Simulation summary

Formula	Symmetry	Case	lab value	Method	Remark	Result
Ti2ZnSi	Pmmm	(110) surface, 9.0 Å film	-	optB88-vdW	doubtful: it includes the strain energy of another functional's geometry	surface energy 1.71 J m⁻²
AlGa2N3	P3m1	neutral vacant Al site (Va_Al) (site 1 of 2), 36-atom cell	-	DFT-PBE	-	mean radial shift ⟨Δr⟩ of the defect's first neighbours (negative if inward) 0.293 Å; maximum change in position of a host atom 0.304 Å
Mo	-	(110) surface, 11.2 Å film	work function 4.95 eV ((110) face)	DFT (LDA)	-	vacuum work function 4.43 eV
MnFeSSe	R3m	-	-	DFT-PBEsol	-	atomic volume 14.4 Å³ per atom
GaP	-	(110) surface, 3.9 Å film	bulk GaP (F-43m): smallest direct gap 2.74 eV (approximate)	DFT-r2SCAN	-	calculated E_g^dir 2.413 eV
Ni2PtFe3	C2/m	(100) surface, 3.8 Å film	-	DFT-PBEsol	-	surface energy 2.58 J m⁻²
hexagonal Ag2O	P-3m1	(11-20) surface, 6.2 Å film	-	MACE-MPA-0 (machine-learned potential)	-	surface energy 0.77 J m⁻²
Pd3AgCo4	R-3m	-	-	DFT-PBEsol	-	heat of formation 0.21 eV atom⁻¹